We ran PET-OMat-S (machine-learned potential) on Ga₃AgEu (space group I4mm) (remark: not the ground state) and found that its bulk elastic modulus is 53 GPa.
We ran PET-OMAD-S (machine-learned potential) on InLiCs₂Cl₆ (space group Fm3̄m) and found that its bulk elastic modulus is 23 GPa.
When SnAu₄Ag (space group F4̄3m) is calculated with GGA-PBEsol, the bulk elastic modulus is 123 GPa.
When CaB6 (space group Pm-3m) (on the lattice of BaB6) is calculated with GGA-PBEsol, the bulk elastic modulus is 113 GPa. Experiment gives unstrained CaB6 (Pm-3m) a bulk modulus of 170 GPa (powder, synchrotron XRD in a diamond anvil cell at room temperature).
When Nb₂CaLi₂O₇ (space group I4/mmm) is calculated with SevenNet-0 (machine-learned potential), the bulk elastic modulus is 99 GPa.
We ran HISS on Mn₂P (space group P6₃/mmc) and found that its bulk elastic modulus is 246 GPa.
When In₂Mn (space group P4/mmm) is calculated with GGA-PBEsol, the bulk elastic modulus is 79 GPa.
When BeNa₂GeSb₂ (space group P3m1) is calculated with DFT-LDA, the bulk elastic modulus is 36 GPa.
We ran PET-OMat-S (machine-learned potential) on TaNbWMo (space group P4222) and found that its bulk elastic modulus is 225 GPa.
When GaNiTi₄N₂ (space group P6̄m2) is calculated with PET-OMat-S (machine-learned potential), the bulk elastic modulus is 161 GPa.
When ZnNiAs (space group F4̄3m) is calculated with optB88-vdW, the bulk elastic modulus is 108 GPa.
When TeAsI (space group C2/m) is calculated with rev-vdW-DF2, the bulk elastic modulus is 21 GPa.
When BeCu3Te4 (space group P-43m) is calculated with HSE03+SOC, the bulk elastic modulus is 56 GPa.
When In₃Al₅Cu₄Co₂ (space group C2) is calculated with PET-OMat-S (machine-learned potential), the bulk elastic modulus is 104 GPa.
When C₇H₅As (space group Pc) is calculated with r²SCAN+D3(BJ), the bulk elastic modulus is 7 GPa.
When BaHfAs2O8 (space group P-3m1) is calculated with GGA-PBEsol, the bulk elastic modulus is 64 GPa.
We ran rVV10 on NiOBr (space group Pmmn) (on the lattice of TiOBr) and found that its bulk elastic modulus is 23 GPa.
When ordered ZnS₀.₂₅Te₀.₇₅ (space group R3m) is calculated with MACE-MPA-0 (machine-learned potential), the bulk elastic modulus is 46 GPa.
We ran r²SCAN on SnHf₃ (space group Pm3̄n) (lattice parameters set to Nb₃Sn values) and found that its bulk elastic modulus is 200 GPa.
When Sn₄Ag₃Co (space group P3̄m1) is calculated with r²SCAN, the bulk elastic modulus is 81 GPa.
We ran PET-MAD-S 1.6 (machine-learned potential) on HgPb₄S₅ (space group I4/mmm) and found that its bulk elastic modulus is 37 GPa.
When Rb2ScRuO6 (space group Fm-3m) (on the lattice of K2ScRuO6) is calculated with r²SCAN, the bulk elastic modulus is 168 GPa.
When L12-ordered Pt₃Co is calculated with r²SCAN, the bulk elastic modulus is 244 GPa.
When CrB-type YSi (space group Cmcm) is calculated with HSE, the bulk elastic modulus is 94 GPa.
We ran PET-OMat-S (machine-learned potential) on PdHf₃ (space group Pm3̄n) and found that its bulk elastic modulus is 119 GPa.
We ran SevenNet-l3i5 (machine-learned potential) on Cr₂InNaO₈ (space group C2/m) and found that its bulk elastic modulus is 29 GPa.
We ran GGA-PBEsol on InNiLi₂ (space group F4̄3m) (lattice parameters set to Li₂PtIn values) and found that its bulk elastic modulus is 44 GPa.
We ran MACE-MPA-0 (machine-learned potential) on Ta6FeAl2 (space group P-62m) and found that its bulk elastic modulus is 180 GPa.
We ran SevenNet-0 (machine-learned potential) on Ga₂In₂As₃Sb (space group Fmm2) and found that its bulk elastic modulus is 45 GPa.
When Al₃Sb₂Se (space group Immm) is calculated with GGA-PBEsol, the bulk elastic modulus is 71 GPa.
When Hf2Cu2GaSiAs2 (space group P-4m2) is calculated with GGA-PBEsol, the bulk elastic modulus is 137 GPa.
We ran PET-MAD-S 1.6 (machine-learned potential) on Rb₃K₃H₄Br₂ (space group C2) and found that its bulk elastic modulus is 13 GPa.